Ag2Mo2O7 (P-1): theory against experiment

Highest zone-center phonon (calculated without LO-TO splitting)
- calculated, r²SCAN: 923 cm⁻¹
- experiment: 913 cm⁻¹ (powder, Raman)

Band gap
- calculated, PBEsol: 1.22 eV
- calculated, r²SCAN+D4: 2.00 eV
- calculated, rMGGAC: 1.44 eV
- calculated, DD-RSH-CAM with spin-orbit coupling: 4.03 eV
- calculated, GW (G₀W₀@r²SCAN): 3.65 eV
- calculated, r²SCAN+D3: 1.98 eV
- calculated, HSE06: 3.09 eV
- calculated, r²SCAN: 2.01 eV
- calculated, r²SCANh: 2.94 eV
- calculated, PBE0-1/3: 5.08 eV
- calculated, r²SCAN+rVV10: 1.97 eV
- calculated, LDA: 1.36 eV
- calculated, HSEsol: 3.15 eV
- calculated, r²SCAN-L: 2.15 eV
- experiment: 2.63 eV (diffuse reflectance)

Static dielectric constant
- calculated, r²SCAN+rVV10: 15.7
- calculated, LDA: 19.1
- calculated, r²SCAN: 16.7
- calculated, HSE06+D3: 15.7
- calculated, r²SCAN0: 14.7
- calculated, PBE+D3: 19.3
- calculated, r²SCANh: 15.7
- calculated, r²SCAN+D4: 16
- calculated, HSEsol: 16.4
- calculated, PBEsol: 21.1
- calculated, r²SCAN+D3: 16
- calculated, revPBE+D3: 18.8
- experiment: 13.3 (ceramic, microwave frequency, sintered at 460 °C)

Direct gap
- calculated, r²SCAN0: 4.39 eV
- calculated, HSEsol: 3.17 eV
- calculated, r²SCAN+D4: 2.04 eV
- calculated, GW (G₀W₀@r²SCAN): 3.70 eV
- calculated, r²SCAN: 1.81 eV
- calculated, r²SCAN+U: 2.12 eV
- calculated, revPBE+D3: 1.81 eV
- calculated, HSE06: 3.12 eV
- calculated, PBEsol: 1.29 eV
- calculated, PBE0-1/3: 5.16 eV
- calculated, LDA: 1.42 eV
- calculated, HSE06+D3: 3.32 eV
- calculated, r²SCANh: 2.97 eV
- calculated, rMGGAC: 1.54 eV
- experiment: 2.71 eV (smallest direct gap, diffuse reflectance)

Volume
- calculated, r²SCAN+D3: 13.01 Å³/atom
- calculated, HSE06: 14.3 Å³/atom
- calculated, r²SCAN+U: 13.32 Å³/atom
- calculated, r²SCAN0: 13.34 Å³/atom
- calculated, HSE06+D3: 13.17 Å³/atom
- calculated, LDA: 12.3 Å³/atom
- calculated, r²SCAN+rVV10: 12.89 Å³/atom
- calculated, PBEsol: 13.38 Å³/atom
- calculated, PET-MAD-S 1.6 (machine-learned potential): 13.57 Å³/atom
- calculated, PBE0-1/3: 14.08 Å³/atom
- calculated, revPBE+D3: 13.53 Å³/atom
- calculated, r²SCANh: 13.32 Å³/atom
- calculated, r²SCAN: 13.51 Å³/atom
- calculated, SevenNet-0 (machine-learned potential): 14.77 Å³/atom
- experiment: 13.36 Å³/atom (diffraction)